Calculated properties

We ran r2SCAN on Ti$_3$BC [P2$_1$/m, No. 11] (without spin polarization) and found that its average volume per atom is 12.3 Å³ per atom.
We ran r2SCAN on YBa$_3$N$_3$ [P1, No. 1] and found that its heat of formation is -0.88 eV per atom.
When VSr$_2$O$_4$F [P$\bar{1}$, No. 2] is calculated with r2SCAN, the net magnetic moment μ is 0.00 Bohr magnetons per atom.
When Be$_{12}$MgC$_5$N$_2$ [R$\bar{3}$m, No. 166] is calculated with diffusion Monte Carlo on cohesion (with LDA's fixed nodes, against r²SCAN), the DMC correction to E$_{coh}$ is -0.26 eV per atom.
We ran r²SCAN+rVV10 on Tl2TeO6 [P321] and found that its K$_0$ is 139 GPa.
We ran r2SCAN on GaSc$_2$N$_3$ [Imm2, No. 44] and found that its average volume per atom is 11.9 Å³ per atom.
When ScZnO [R$\bar{3}$, No. 148] is calculated with r2SCAN, the average volume per atom is 13.9 Å³ per atom.
Experiment gives CoP (Pnma) a volume of 11.66 Å³/atom (diffraction). We ran r²SCAN+rVV10 on CoP [P63/mmc] and found that its average volume per atom is 11.7 Å³ per atom.
When In$_3$Y$_2$N$_5$ [R3m, No. 160] is calculated with r2SCAN, the heat of formation is -0.76 eV per atom.
When Ni$_2$WV [P$\bar{1}$, No. 2] is calculated with r2SCAN, the ρ is 11.81 g/cc, the signed distance to the hull of all other phases (positive above) is 55 meV per atom and the density of states at the Fermi energy is 0.72 per eV per atom.
When ilmenite-type NiMnO3 [R-3] is calculated with r2SCAN, the ρ is 5.77 g/cc, the signed distance to the hull of all other phases (positive above) is -54 meV per atom and the cohesive energy (E$_{coh}$) is 5.03 eV per atom.
When CoAg$_4$S$_3$ [Cc, No. 9] is calculated with r²SCAN+rVV10, the average volume per atom is 19.1 Å³ per atom.